DFT results

Calculations on CuB2O4 in I-42d (on the r2SCAN structure) with r2SCAN with independent particles and HSE06's gap yield an optical dielectric constant of 3.12.
With r2SCANh, we obtain for LiMgPO4 in Pnma an optical dielectric constant of 2.54.
With r2SCAN+rVV10 with independent particles and r2SCAN+rVV10's gap, we obtain for francisite (BiCu3O2(SeO3)2Cl) (r2SCAN+rVV10 optimized structure) an optical dielectric constant of 5.04.
Calculations on the lithium barium tantalum oxide LiBa4Ta3O12 in No. 186 with r2SCAN0 yield an optical dielectric constant of 3.95.
Calculations on cryolite (Na3AlF6) with B3LYP yield an optical dielectric constant of 1.80.
Calculations on the sodium tungsten oxide Na2W2O7 in No. 64 with HSEsol yield an optical dielectric constant of 2.98.
With PBEsol+U, we obtain for perovskite KCoF3 in Pm-3m (on the r2SCAN+rVV10 structure) (remark: on the structure from r²SCAN+rVV10) an optical dielectric constant of 2.57. In experiments on it, the electronic permittivity is 2.25 (cubic perovskite).
Calculations on PbCuAsS3 in Pmn21 with revPBE+D3 yield an optical dielectric constant of 10.6.
With DFT-PBEsol, we obtain for rock-salt MgS (at the r2SCAN geometry) (remark: on the structure from r²SCAN) an optical dielectric constant of 5.53. Measurements on MgS (Fm-3m) find an electronic permittivity of 5.1 (rock salt).
With PBE0, we obtain for alpha-BiTaO4 an optical dielectric constant of 4.92.
With DFT (r2SCAN), we obtain for B2 CsBr an optical dielectric constant of 2.86. In experiments on CsBr (Pm-3m), the electronic permittivity is 2.8.
With hybrid DFT (HSE06), we obtain for the barium yttrium copper oxide BaY2CuO5 in No. 62 (crystal structure from r2SCAN with D4 dispersion) (remark: on the structure from r²SCAN+D4) an optical dielectric constant of 4.19.
With PBE+D3, we obtain for the silver iodide AgI in No. 216 an optical dielectric constant of 5.30. In experiments on it, the electronic permittivity is 4.9 (zincblende).
Calculations on rock-salt LiCl in No. 225 (crystal structure from r2SCAN with D4 dispersion) with DFT (r2SCAN) yield an optical dielectric constant of 2.84. Measurements on it find an electronic permittivity of 2.7 (NaCl type, infrared reflectivity oscillator fit).
With HSEsol, we obtain for CdCl2-type NiCl2 an optical dielectric constant of 3.40.
Calculations on the zinc telluride ZnTe with HSEsol yield an optical dielectric constant of 7.47. When it is measured, the electronic permittivity is 7.28.
With BLYP, we obtain for the sodium molybdenum oxide Na2MoO4 in No. 227 an optical dielectric constant of 2.82.
Calculations on chalcopyrite ZnSnP2 in I-42d with HSEsol yield an optical dielectric constant of 9.73. Measurements on it find an electronic permittivity of 8.08 (chalcopyrite, 300 K).
Calculations on scheelite CaWO4 with revPBE yield an optical dielectric constant of 3.60. Measurements on CaWO4 (I41/a) find an electronic permittivity of 3.65 (scheelite, in the basal plane).
Calculations on layered perovskite Sr2TiO4 with DFT (LDA) yield an optical dielectric constant of 5.04. As measured, it has an electronic permittivity of 4.5 (powder, infrared reflectivity fit).
Calculations on chalcopyrite-type ZnSnSb2 (r2SCAN+rVV10 optimized structure) with r2SCAN+rVV10 with independent particles and r2SCAN+rVV10's gap yield an optical dielectric constant of 17.7.
With r2SCANh, we obtain for the gallium phosphide GaP an optical dielectric constant of 8.89. In the lab, it shows an electronic permittivity of 9.036 (zincblende).
Calculations on wakefieldite (YVO4) (r2SCAN+rVV10 optimized structure) with DFT (r2SCAN) yield an optical dielectric constant of 3.98.
Calculations on B2 CsCl with r2SCAN0 yield an optical dielectric constant of 2.63. In experiments on it, the electronic permittivity is 2.62 (optical frequencies).
Calculations on Er-211 (BaEr2CuO5) with DFT-PBEsol yield an optical dielectric constant of 7.08.
Calculations on the calcium vanadium oxide CaV2O6 in No. 12 (at the r2SCAN geometry) with r2SCAN with independent particles and HSE06's gap yield an optical dielectric constant of 3.96.
Calculations on B1 NaBr with DFT-PBE yield an optical dielectric constant of 2.83. As measured, it has an electronic permittivity of 2.62 (NaCl type).
Calculations on spinel CdCr2Se4 with BLYP yield an optical dielectric constant of 12.5. As measured, CdCr2Se4 (Fd-3m) has an electronic permittivity of 9 (spinel, 79 K).
Calculations on wolframite-type MnMoO4 with revPBE+D3 (remark: D3 may have made this false) yield an optical dielectric constant of 13.2.
With DFT (r2SCAN), we obtain for B1 BaS an optical dielectric constant of 4.38. Experimentally, it has an electronic permittivity of 4.64 (rock-salt).
With DFT-PBE, we obtain for the aluminum arsenide AlAs an optical dielectric constant of 9.50. When it is measured, the electronic permittivity is 8.16 (300 K).
Calculations on rock-salt CaSe (crystal structure from r2SCAN with D4 dispersion) with DFT (r2SCAN) yield an optical dielectric constant of 5.10. Measurements on CaSe (Fm-3m) find an electronic permittivity of 5.04 (rock-salt).